LaMgBi<sub>2</sub> (space group P4/nmm) by PBEsol => net magnetization 0.0 μ_B/atom
double perovskite Sr<sub>2</sub>AlTaO<sub>6</sub>, temperature: 300 by r2SCAN => r2SCAN phonon thermal conductivity κ<sub>ph</sub> in the direction of best heat conduction at 300 K 9.25 W m-1 K-1, direction-averaged phonon thermal conductivity of the isotopically pure crystal at 300 K from the Boltzmann transport equation with r2SCAN 9.26 W m-1 K-1, four-phonon contribution to the total scattering rate of heat-carrying phonons at 300 K (BTE, r2SCAN) 15.1 %, phonon mean free path at 50% cumulative lattice thermal conductivity at 300 K (BTE, r2SCAN) 7.2 nm, lattice thermal conductivity along the a axis at 300 K from the Boltzmann transport equation with r2SCAN 9.25 W m-1 K-1, BTE-calculated b-direction phonon thermal conductivity κ<sub>ph</sub> at 300 K in r2SCAN 9.25 W m-1 K-1
columbite CaNb<sub>2</sub>O<sub>6</sub> by r2SCAN => lattice thermal conductivity along the a axis at 300 K from the Boltzmann transport equation with r2SCAN 3.14 W m-1 K-1, BTE-calculated b-direction phonon thermal conductivity κ<sub>ph</sub> at 300 K in r2SCAN 2.98 W m-1 K-1, κ<sub>L</sub> along c at 300 K (r2SCAN-BTE) 5.77 W m-1 K-1, phonon mean free path at 50% cumulative lattice thermal conductivity at 300 K (BTE, r2SCAN) 18.7 nm, direction-averaged phonon thermal conductivity of the isotopically pure crystal at 300 K from the Boltzmann transport equation with r2SCAN 4.00 W m-1 K-1, four-phonon contribution to the total scattering rate of heat-carrying phonons at 300 K (BTE, r2SCAN) 7.1 %
NiGeO3 (space group R-3) by r2SCAN+U => α<sub>V</sub>/3 (r2SCAN+U, full QHA, 300 K) 7.5 ×10⁻⁶ K⁻¹, proportion of the positive part of the thermal expansion coefficient α at 300 K cancelled by phonons with Grüneisen parameter γ < 0, from r2SCAN with a Hubbard U correction 0.00 %
UHf<sub>4</sub>C<sub>5</sub>(10-17) (space group R-3m) by r2SCAN => surface energy σ 2.2 J/m2
Dy(OH)2Br (space group P21/m) by r2SCANh (remark: 4f levels left out) => calculated E<sub>g</sub> 5.2 eV
ZnSb<sub>2</sub>O<sub>4</sub> (space group P4<sub>2</sub>/mbc) by HSEsol => mean atomic volume 15 Å³/atom [experiment: volume 15.28 Å³/atom (diffraction)]
Zn<sub>2</sub>Fe<sub>7</sub>O<sub>12</sub> (space group I4<sub>1</sub>/amd), element: Fe by PBEsol+U+V (U and V by linear response) => largest atomic magnetic moment from PBEsol+U+V 3.96 μ_B